Simulation summary

## tetragonal LiLaSb2O7 in I-4m2, -4.5% biaxial strain parallel to (001)
DFT (LDA) results
hole mass (harmonic mean over directions): 1.769 m_e
mean in-plane stress, positive in tension: -6.861 GPa

## monoclinic Cd3S2Se in Cm
DFT (r2SCAN) results
hole mass (harmonic mean over directions): 0.369 m_e

## rhombohedral Mg3Zn4O7 in R3m
DFT (PBE) results
hole mass (harmonic mean over directions): 0.766 m_e

## orthorhombic AlPb2NbO6 in Pmm2
DFT (PBEsol) results
hole mass (harmonic mean over directions): 0.459 m_e

## CuH2N in I-4, at 2 GPa
DFT (r2SCAN) results
hole mass (harmonic mean over directions): 2.640 m_e

## hexagonal In2ScAlO6 in P-6m2
DFT (LDA) results
remark: doubtful
hole mass (harmonic mean over directions): 2.442 m_e

## spinel hafnium(IV) nitride
DFT (PBE) results
hole mass (harmonic mean over directions): 0.630 m_e

## rhombohedral Li2BiNbO6 in R-3
DFT (PBEsol) results
hole mass (harmonic mean over directions): 2.025 m_e

## orthorhombic K2Na2GeSe4 in Fddd
DFT (PBE) results
hole mass (harmonic mean over directions): 0.989 m_e

## tetragonal KBiGe2O6 in I-42m
r2SCAN+rVV10 results
remark: doubtful
hole mass (harmonic mean over directions): 1.312 m_e

## hexagonal perovskite rubidium nickel chloride, -0.75% biaxial strain parallel to (0001)
DFT (r2SCAN) results
remark: doubtful
hole mass (harmonic mean over directions): 1.394 m_e

## cubic perovskite cesium lead bromide
DFT (PBEsol) results
hole mass (harmonic mean over directions): 0.134 m_e
shear modulus (Hill average): 8.71 GPa
Young's modulus (Hill average): 23.02 GPa
elastic constant C11: 51.41 GPa
elastic constant C12: 6.39 GPa
experiment: CsPbBr3 (Pnma): hole mass = 0.26 m_e (angle-resolved photoelectron spectroscopy), Young's modulus = 15.8 GPa

## MnLa2Se2Te2, sheet
DFT (PBE) results
hole mass (harmonic mean over directions): 0.476 m_e
largest spin moment on one atom: 4.449 μB

## tetragonal Y3Si6N11 in P4bm, under uniaxial strain of +2% in the [001] direction, other dimensions fixed
DFT (PBE) results
hole mass (harmonic mean over directions): 1.564 m_e
energy relative to the unstrained cell: 4.385 meV/atom
uniaxial stress, positive in tension: 5.975 GPa

## PbFCl-type BaFCl, at 2 gigapascals
rSCAN results
hole mass (harmonic mean over directions): 1.496 m_e

## Sr3ZrTi2O9 in Cmmm, -0.75% biaxial strain in the (001) plane
DFT (r2SCAN) results
remark: doubtful
hole mass (harmonic mean over directions): 1.274 m_e